Simulation summary

Q: What does DFT-PBEsol give for W$_{Sb}$ in TaSbO$_{5}$ [Amm2, No. 38] (sublattice concentration 1/4)?
A: The calculated widest gap near the Fermi level is 1.158 eV and the calculated gap between filled and empty levels is 0.000 eV.

Q: What does PBE+D3(BJ) give for neutral V$_{Se}$ (site 4 of 6) in BiSbSe$_{2}$ [P3m1, No. 156] (simulation box of 36 atoms)?
A: The calculated widest gap near the Fermi level is 0.237 eV and the calculated gap between filled and empty levels is 0.237 eV.

Q: What does DFT-PBE give for Ge$_{As}$ (site 1 of 2) in Na$_{2}$LiGaAs$_{2}$ [Cmce, No. 64] (sublattice concentration 1/8) (remark: doubtful: the moment doesn't fit the electron count, so bands are partly filled on this k-mesh)?
A: The calculated widest gap near the Fermi level is 0.455 eV and the calculated gap between filled and empty levels is 0.000 eV.

Task: estimate the DFT-HSE06 result for Si [I4$_{1}$/amd, No. 141] (ε$_{biaxial}$ = +1%, strain plane (001)).
Answer: calculated widest gap near the Fermi level 1.033 eV and calculated gap between filled and empty levels 1.033 eV
As measured, unstrained Si (cubic, Fd-3m) has a band gap of 1.12 eV (298 K).

Task: estimate the r²SCANh result for neutral V$_{O}$ (next to 4 La) in La$_{2}$Sn$_{2}$O$_{7}$ pyrochlore (simulation box of 44 atoms) (remark: doubtful: the run may have ended in a false, metastable or unconverged electronic or spin state).
Answer: calculated widest gap near the Fermi level 3.074 eV, calculated gap between filled and empty levels 0.000 eV, net spin moment of the cell 0.500 μB and largest spin moment on one atom 0.030 μB
Experiment gives undoped La2Sn2O7 (cubic, Fd-3m) an optical gap of 3.93 eV (hydrothermal powder, 13 nm crystallites, from absorption edge, UV-vis diffuse reflectance).

Task: estimate the DFT (LDA) result for Al$_{Si}$ (site 3 of 4) in ordered Sn$_{0.1}$Si$_{0.4}$Ge$_{0.5}$ [Cm, No. 8] (sublattice concentration 1/12).
Answer: calculated widest gap near the Fermi level 0.258 eV and calculated gap between filled and empty levels 0.000 eV

Q: What does HSE06@PBE give for Te$_{Se}$ in kieserite-type MgH$_{2}$SeO$_{5}$ [C2/c, No. 15] (sublattice concentration 1/4)?
A: The calculated widest gap near the Fermi level is 4.806 eV and the calculated gap between filled and empty levels is 4.806 eV.

Q: What does PBE0@PBE give for ordered Hf$_{0.5}$Zr$_{0.5}$O$_{2}$ [P$\bar{4}$m2, No. 115]?
A: The calculated widest gap near the Fermi level is 6.974 eV and the calculated gap between filled and empty levels is 6.974 eV.

Q: What does DFT-PBEsol give for rhombohedral BaTiO$_{3}$?
A: The calculated widest gap near the Fermi level is 2.237 eV and the calculated gap between filled and empty levels is 2.237 eV.
In the lab, BaTiO3 (tetragonal, P4mm) shows a band gap of 3.2 eV (approximate).

Q: What does HSE03 give for As substituting for Se (2-fold site) in LiPSe2 [Cc] (under +2.4% of biaxial strain in the (100) plane (on the ordered crystal's own axes), 1 in 16)?
A: The calculated widest gap near the Fermi level is 0.561 eV, the calculated gap between filled and empty levels is 0.417 eV, the net spin moment of the cell is 0.999 μB and the largest spin moment on one atom is 0.228 μB.

Q: What does DFT-PBEsol give for YLuF$_{6}$ [P2/m, No. 10] (remark: doubtful)?
A: The calculated widest gap near the Fermi level is 7.494 eV and the calculated gap between filled and empty levels is 7.494 eV.

Q: What does DFT-PBEsol give for Pb substituting for Bi in BiNbO4 [Pnna] (1 in 8)?
A: The calculated widest gap near the Fermi level is 2.697 eV and the calculated gap between filled and empty levels is 0.000 eV.
As measured, BiNbO4 (Pnna) has an optical gap of 3.08 eV (at an unstated temperature, by diffuse reflectance, on a polycrystal).

Q: What does DFT-HSE06 give for M-YTaO$_{4}$ [C2/c, No. 15]?
A: The calculated widest gap near the Fermi level is 5.743 eV and the calculated gap between filled and empty levels is 5.743 eV.
Experimentally, it has a band gap of 5.0 eV (transmittance).

Q: What does PBEsol0 give for LiAlH$_{4}$ [Cmm2, No. 35] (ε$_{biaxial}$ = +0.75%, strain plane (110))?
A: The calculated widest gap near the Fermi level is 5.476 eV and the calculated gap between filled and empty levels is 5.476 eV.

Q: What does AM05 give for W4S5Se3 [Pm]?
A: The calculated widest gap near the Fermi level is 0.940 eV and the calculated gap between filled and empty levels is 0.940 eV.

Task: estimate the DFT-PBEsol result for neutral V$_{Al}$ (site 1 of 3) in Ga$_{4}$Al$_{3}$As$_{7}$ [Cm, No. 8] (simulation box of 42 atoms) (remark: doubtful).
Answer: calculated widest gap near the Fermi level 0.256 eV

Task: estimate the DFT-PBEsol result for Cl$_{Se}$ (next to 3 Mo) in ordered W$_{0.5}$Mo$_{0.5}$SeTe [P3m1, No. 156] (sublattice concentration 1/8).
Answer: calculated widest gap near the Fermi level 0.418 eV and calculated gap between filled and empty levels 0.000 eV

Task: estimate the revPBE result for a neutral N interstitial in beta-Si3N4 [P63/m] (28-atom cell).
Answer: calculated widest gap near the Fermi level 1.914 eV and calculated gap between filled and empty levels 0.741 eV
In the lab, undoped Si3N4 (γ, spinel, Fd-3m) shows a band gap of 5.05 eV (direct).

Task: estimate the DFT-PBEsol result for O3-NaCoO$_{2}$.
Answer: calculated widest gap near the Fermi level 0.838 eV and calculated gap between filled and empty levels 0.838 eV

Q: What does DFT-PBE give for ZnSnO$_{3}$ [R3c, No. 161]?
A: The calculated widest gap near the Fermi level is 1.052 eV and the calculated gap between filled and empty levels is 1.052 eV.
As measured, it has a band gap of 3.4 eV.

Task: estimate the HSE06@PBE result for Zn2SSe [P3m1] (under +3% of biaxial strain in the (0001) plane).
Answer: calculated widest gap near the Fermi level 2.410 eV and calculated gap between filled and empty levels 2.410 eV

Task: estimate the SCAN result for Zn substituting for Ag in β-AgI [P63mc] (25% Zn).
Answer: calculated widest gap near the Fermi level 0.535 eV and calculated gap between filled and empty levels 0.000 eV
When undoped AgI (P63mc) is measured, the band gap is 2.8 eV.

Task: estimate the DFT (LDA) result for Al$_{Zn}$ (site 1 of 2) in ordered Mg$_{0.2}$Zn$_{0.8}$O [C2/m, No. 12] (sublattice concentration 1/12).
Answer: calculated widest gap near the Fermi level 1.218 eV and calculated gap between filled and empty levels 0.000 eV
Measurements on Mg0.2Zn0.8O (wurtzite, P63mc) find a band gap of 3.58 eV (film, 300 K, UV-Vis transmittance and reflectance).

Q: What does GFN1-xTB (tight binding) give for neutral S$_{Zr}$ in a sheet of ZrS$_{2}$ (with -0.75% equibiaxial in-plane strain applied to a 36-atom cell) (remark: doubtful)?
A: The calculated widest gap near the Fermi level is 1.086 eV and the calculated gap between filled and empty levels is 1.086 eV.

Task: estimate the DFT-r2SCAN result for Zr$_{La}$ in LaTiNO$_{2}$ [I2$_{1}$2$_{1}$2$_{1}$, No. 24] (sublattice concentration 1/6).
Answer: calculated widest gap near the Fermi level 1.935 eV and calculated gap between filled and empty levels 0.000 eV

Q: What does DFT-PBEsol give for MgZn$_{5}$S$_{6}$ [P3m1, No. 156]?
A: The calculated widest gap near the Fermi level is 2.214 eV and the calculated gap between filled and empty levels is 2.214 eV.

Q: What does DFT-PBEsol give for Sr$_{2}$HfSnO$_{6}$ [I4/m, No. 87]?
A: The calculated widest gap near the Fermi level is 4.121 eV and the calculated gap between filled and empty levels is 4.121 eV.

Task: estimate the DFT-PBEsol result for neutral V$_{P}$ in cubic AlP (simulation box of 54 atoms) (remark: doubtful).
Answer: calculated widest gap near the Fermi level 1.046 eV
Experiment gives undoped AlP (adamantine, F-43m) a band gap of 2.41 eV (300 K).

Q: What does optB86b-vdW give for neutral As$_{Al}$ (next to 1 As and 3 P) in ordered AlP$_{0.5}$As$_{0.5}$ [R3m, No. 160] (simulation box of 28 atoms) (remark: doubtful)?
A: The calculated widest gap near the Fermi level is 0.576 eV.

Q: What does HSE06@PBE give for GeSi$_{2}$N$_{4}$ [I$\bar{4}$2d, No. 122]?
A: The calculated widest gap near the Fermi level is 4.829 eV and the calculated gap between filled and empty levels is 4.829 eV.

Q: What does DFT (LDA) give for neutral Zn$_{i}$ in ZnO [F$\bar{4}$3m, No. 216] (simulation box of 32 atoms)?
A: The calculated widest gap near the Fermi level is 0.306 eV and the calculated gap between filled and empty levels is 0.000 eV.
Measurements on undoped ZnO (zinc blende, F-43m) find a band gap of 3.27 eV.

Q: What does DFT (LDA) give for the point defect Sn_{Bi} in BiKF6 [#132] (1 of 4 replaced) (remark: doubtful: it relaxed to a cell whose proportions differ from the given one's by over 8%)?
A: The calculated widest gap near the Fermi level is 3.245 eV and the calculated gap between filled and empty levels is 0.000 eV.